Formula	Symmetry	Case	Theory	Remark	Result	observed
CuRh2Zn	I-4m2	at the lattice parameters of IrRh2Zn	HSE06	-	theoretical VBM–CBM gap 0.00 eV	-
Fr2PBr5	I4mm	-	LDA+SOC	doubtful: it includes the strain energy of another functional's geometry	enthalpy of formation -1.29 eV/atom	-
In3SbS3	Cm	-	LDA	-	enthalpy of formation -0.46 eV/atom	-
MgHg3S2Te2	Pm	-	SG4	-	lowest optical phonon frequency at Γ (imaginary shown as negative) 13.24 1/cm	-
wurtzite BP	-	-	GFN1-xTB (tight binding)	-	theoretical VBM–CBM gap 2.57 eV	BP (F-43m): band gap 2.1 eV (indirect)
MgAg2Cu	I4/mmm	+1.2% isotropic strain within the (110) plane	HSE06	-	theoretical VBM–CBM gap 0.00 eV	-
LaMn2Ge2N	Cmmm	-2% biaxial strain in the (001) plane	PBEsol+DMFT	-	maximum long-time d-shell magnetic moment in the paramagnetic phase 2.140 μB; max. d-shell μ_inst 2.698 μB	-
Ti2SiGeTe2	P-4m2	-	LDA	-	near-Fermi-level density of states (DOS, window half-width ≈ 0.4 eV) 0.340 states/eV per atom	-
Fe2RuCo3Ga6	C2/m	-	PBEsol	-	volume 11.8 Å3/atom	-
MgCdZn2Te4	P-42m	-	r2SCAN	-	hole effective mass mh* harmonically averaged over directions 0.300 mₑ	-
Li2RaGeSe4	I-42m	-0.8% isotropic strain within the (001) plane	HSE06	-	lattice strain Δd/d0 of the (001) planes 0.876 %	-
rhombohedral InSe	-	-2% isotropic strain within the (0001) plane	r2SCAN+D3(BJ)	-	lowest optical phonon frequency at Γ (imaginary shown as negative) 40.52 1/cm; orientation-averaged phonon thermal conductivity at 300 K 8.819 W/(m·K); basal-plane (⊥ c) lattice thermal conductivity at T = 300 K 12.45 W/(m·K); c-axis component of the lattice thermal conductivity tensor at 300 K 1.547 W/(m·K); mean κ_lat of the monoisotopic crystal at T = 300 K 9.011 W/(m·K)	unstrained InSe (R3m): thermal conductivity 0.76 W/(m K) (along c, 295 K, time-domain thermoreflectance); unstrained InSe (γ, R3m): thermal conductivity 8.5 W/(m K) (in the basal plane), thermal conductivity 10.42 W/(m K) (in the basal plane)
ScNbW4	F-43m	at the lattice parameters of ScZrW4	HISS	-	theoretical VBM–CBM gap 0.00 eV	-
LaMo2Si2C	P4/mmm	-	PBEsol	-	near-Fermi-level density of states (DOS, window half-width ≈ 0.2 eV) 0.486 states/eV per atom	-
Zr6IrPd	I4/mmm	at the lattice parameters of Ti6IrPd	WC	-	near-Fermi-level density of states (DOS, window half-width ≈ 0.2 eV) 0.712 states/eV per atom	-
Cu2MnSiSe2Te2	Fmm2	-	LMBJ	-	me* 1.32 mₑ	-
InAl5As3Sb3	P3m1	-1.5% isotropic strain within the (11-20) plane	PBEsol	-	strain energy Es 4.515 meV atom⁻¹; mean in-plane normal stress in the tension-positive convention -1.811 GPa	-
Ag2CdSnS4	I-42m	at the lattice parameters of Ag2ZnSnS4	HSE06	-	theoretical VBM–CBM gap 1.48 eV	-
MgCdZn2O4	P-42m	-	mBEEF	-	volume 13.0 Å3/atom	-
Sn2Si2Ge3C	Cmm2	-	PET-MAD-S 1.6 (machine-learned potential)	-	enthalpy of formation 0.31 eV/atom	-
Mo4GaC2As	P-6m2	on the lattice of V4GaC2As	r2SCAN	-	near-Fermi-level density of states (DOS, window half-width ≈ 0.2 eV) 0.522 states/eV per atom	-
HfTi2C3	P-3m1	at a pressure of 15 GPa	r2SCAN	-	theoretical VBM–CBM gap 0.00 eV	-
Ar	Pm-3n	-	r2SCAN+D3(BJ)	without LO-TO splitting	top zone-centre optical mode 106 1/cm	-
Al2O3	R3m	+1.5% isotropic strain within the (0001) plane	r2SCAN	-	lowest optical phonon frequency at Γ (imaginary shown as negative) 229.9 1/cm; orientation-averaged phonon thermal conductivity at 300 K 16.77 W/(m·K); basal-plane (⊥ c) lattice thermal conductivity at T = 300 K 16.45 W/(m·K); c-axis component of the lattice thermal conductivity tensor at 300 K 17.41 W/(m·K); mean κ_lat of the monoisotopic crystal at T = 300 K 16.78 W/(m·K)	unstrained Al2O3 (R-3c): thermal conductivity 35.6 W/(m K) (in the basal plane, 295 K, laser flash); unstrained Al2O3 (alumina): thermal conductivity 36 W/(m K) (ceramic, 300 K); unstrained Al2O3 (corundum, R-3c): thermal conductivity 0.33 W/(cm K) (along c, 298 K)
Ni6Cu2C	Fm-3m	-	PBEsol	without LO-TO splitting	top zone-centre optical mode 685 1/cm	-
Ru2RhNiAl4	Pmm2	-3% [100] uniaxial strain	HSE06	-	near-Fermi-level density of states (DOS, window half-width ≈ 0.2 eV) 0.154 states/eV per atom; strain energy Es 12.03 meV atom⁻¹; applied uniaxial stress (σ > 0 for tension) -10.04 GPa	-
Sr2YAuO6	Fm-3m	-	PBEsol	-	enthalpy of formation -2.14 eV/atom	-
CdS	P42/mnm	-3.6% uniaxial strain along [110]	r2SCAN	-	static dielectric constant ε0 8.6	unstrained CdS (P63mc): static permittivity 9.4 (low frequency)
MgHg4S5	I-4m2	-	HISS	-	me* 0.13 mₑ	-
Nb3W5	Cmmm	-	PET-OMat-S (machine-learned potential)	-	enthalpy of formation -0.03 eV/atom	-
TiAgAl	P63/mmc	at the lattice parameters of TiPdAl	r2SCAN	-	near-Fermi-level density of states (DOS, window half-width ≈ 0.2 eV) 0.760 states/eV per atom	-
BaSi2	P6/mmm	+0.5% [11-20] uniaxial strain	PBEsol+SOC	-	near-Fermi-level density of states (DOS, window half-width ≈ 0.2 eV) 0.600 states/eV per atom; average Fermi velocity 5.600 10⁵ m/s	-